Simulation summary

DFT-r2SCAN predicts that MnCu [Pmna] has a density of 7.63 g/cm³, a cohesive energy of 3.64 eV/atom and a states at Fermi level of 0.244 per eV per atom. r²SCAN+rVV10 predicts that GaNbBr6 [R-3] has a magnetic moment of 0.00 μB/atom. DFT-r2SCAN predicts that RaTe2 [C2/c] has a magnetic moment of 0.00 μB/atom. DFT-r2SCAN predicts that GdBC [Cmmm] has a volume of 19.0 Å³/atom. r²SCAN+U gives Fe2PdO4 [I4_1/amd] a volume of 11.5 Å³/atom. r²SCAN+U gives FeIn2F4 [I4/mmm] a calculated least direct gap of 1.69 eV. Experiment gives NbSeCl3 (P2/c) a volume of 25.03 Å³/atom (293 K, diffraction). r²SCAN+rVV10 gives NbSeCl3 [P2/c] a volume of 24.8 Å³/atom. DFT-r2SCAN predicts that SrP2N4 [Ima2] has a density of 3.94 g/cm³, an energy above competing phases of 17 meV/atom and a cohesive energy of 5.00 eV/atom. the RPA on the volume (on PBEsol's orbitals) gives NaLi2P [Fm-3m] a volume by the RPA of 14.98 Å³ per atom. DFT-PBE gives Fe2NiB [Pnma] a largest atomic moment of 1.99 μB, a magnetisation of 1.29 T, a size of the spin polarisation at Fermi level of 36 % and a lead of parallel spins over the best other order of 61 meV per magnetic atom. DFT-r2SCAN predicts that Cu3Rh4O8 [C2/m] has a magnetic moment of 0.07 μB/atom. DFT-PBE predicts that tripotassium hexachloromolybdate (K3MoCl6) [P2_1/c] has a largest atomic moment of 2.02 μB, a magnetisation of 0.00 T and a lead of parallel spins over the best other order of -1 meV per magnetic atom. DFT-HSE06 predicts that (H3O)I·H2O [P1] has a calculated least direct gap of 4.51 eV. DFT-PBEsol gives Eu(OH)3 [P-1] an energy to lift an f electron into the empty bands, in the Hubbard-I limit of 8.4 eV. DFT-HSE06 predicts that Sr3MoO6 [R-3] has a calculated band gap of 3.92 eV. DFT-r2SCAN gives Ca5PdSn2 [Fmmm] a formation energy of -0.69 eV/atom.